Simulation summary

## SnF4 (I4/mmm), sheet, 3 layers
HSE06@PBE results
computed band gap: 5.9 eV

## c-boron monoarsenide, (110) facet, 15.3 Å thick
DFT-PBEsol results
computed band gap: 0.2 eV
lab value: BAs (cubic, F-43m): band gap = 2.1 eV (single crystal, (110) face, approximate, interior of cleaved surface, p-type, possible tip-induced band bending, scanning tunnelling spectroscopy)

## fcc titanium, (001) facet, 10.3 Å thick
PW91 results
computed band gap: 0.0 eV
lab value: bulk Ti (P63/mmc): band gap = 0 eV (a metal, no gap)

## AlGaAs2 (Cm), (010) surface, 4.0 Å film
rSCAN results
computed band gap: 2.2 eV

## Al₂NP (#156)
r2SCAN+D4 results
computed band gap: 0.0 eV

## alpha-quartz silicon(IV) oxide, (0001) facet, 7.4 Å thick
DFT-PBE results
computed band gap: 3.5 eV
lab value: bulk SiO2 (hexagonal, P3121): band gap = 8.9 eV (direct)

## Mg2AsI (R3m), (11-20) surface, 6.6 Å film
hybrid DFT (HSE06) results
remark: doubtful: the cell's symmetry or starting geometry may have kept it from a lower structure
computed band gap: 2.0 eV

## tin(IV) oxide (SnO₂) (#154), (0001) facet, 10.4 Å thick
DFT-PBEsol results
computed band gap: 1.7 eV
lab value: bulk SnO2 (P42/mnm): band gap = 3.5 eV (approximate)

## AlOCl (Pmmn), sheet, 3 layers
HSE06@PBE results
computed band gap: 7.5 eV

## NiIr (#123), (110) facet, 11.3 Å thick
DFT-PBE results
computed band gap: 0.0 eV

## chalcopyrite AgGaS2 (I-42d), (110) surface, 6.1 Å film
HSE06+D3(BJ)-ATM results
computed band gap: 3.0 eV
lab value: bulk AgGaS2 (I-42d): band gap = 2.76 eV (298 K)

## Sn3GeO8 (Immm)
DFT (LDA) results
computed band gap: 1.1 eV

## HgZnSe₂ (#156), (112̄0) facet, 6.2 Å thick
hybrid DFT (HSE06) results
computed band gap: 2.4 eV

## Lu₂PBi (#166)
DFT-PBEsol results
computed band gap: 0.0 eV

## Ta3Ga2, (100) film, about 10 Å thick, with Cd for the outermost Ga
DFT-PBE results
computed band gap: 0.0 eV

## alpha-quartz GeO2 (P3221), (0001) surface, 9.6 Å film
DFT-PBE results
computed band gap: 3.3 eV
lab value: bulk GeO2 (hexagonal, quartz type, P3121): band gap = 6.6 eV

## Ge2SSe (P21/m), sheet, 4 layers
HSE06@PBE results
computed band gap: 1.6 eV
lab value: bulk Ge2SSe (alloy, Pnma): band gap = 1.28 eV (optical absorption)

## α-calcium difluoride, (311) facet, 9.7 Å thick
HSE06@PBE results
computed band gap: 7.9 eV
lab value: bulk CaF2 (Fm-3m): band gap = 12.0 eV (approximate value)

## BiSbI6 (R3), sheet, 2 layers
revPBE+D3 results
computed band gap: 2.3 eV

## TiNbC2 (P4/mmm), (110) surface, 6.6 Å film
WC results
computed band gap: 0.0 eV

## rock-salt lead monotelluride
r2SCAN+rVV10 results
computed band gap: 1.0 eV
lab value: band gap = 0.19 eV (rock salt, 4 K, earlier experiment)

## tetragonal hafnium(IV) oxide, (100) facet, 8.9 Å thick
HSE06@PBE results
computed band gap: 4.9 eV
lab value: bulk HfO2 (phase not stated): band gap = 5.8 eV (approximate value)

## MnP-type platinum monosilicide, (100) facet, 11.1 Å thick
revPBE results
computed band gap: 0.0 eV
lab value: bulk PtSi (B31, Pnma): band gap = 0 eV (a metal, no gap)

## GeBiInSe₄, two-dimensional structure
DFT-PBE results
computed band gap: 0.7 eV

## antifluorite dilithium selenide, (111) facet, 13.7 Å thick
PBEsol+D3 results
computed band gap: 3.3 eV

## Ga₆Te₅S, two-dimensional structure
DFT-PBE results
computed band gap: 1.6 eV

## BaMg2 (P63/mmc), (10-10) surface, 11.4 Å film
DFT (r2SCAN) results
computed band gap: 0.0 eV

## IrCuAl₄ (#97), (100) facet, 12.1 Å thick
DFT-PBEsol results
computed band gap: 0.0 eV

## zinc-blende aluminium nitride, (110) facet, 4.6 Å thick
DFT (r2SCAN) results
computed band gap: 2.1 eV
lab value: bulk AlN (zincblende, F-43m): band gap = 5.34 eV

## Ga₂TeSe (#160)
HSE06@PBE results
remark: doubtful: the step to a band edge, which was taken from another method's bands, may not hold here
computed band gap: 0.6 eV
lab value: GaTe0.5Se0.5 (alloy, monoclinic, C2/m): band gap = 1.8 eV (nanostructure, photoluminescence)

## YPd₂Sb₂ (#129)
r2SCAN+rVV10 results
computed band gap: 0.0 eV

## In₃As₂Sb (#119), (100) facet, 8.9 Å thick
DFT-PBEsol results
computed band gap: 0.7 eV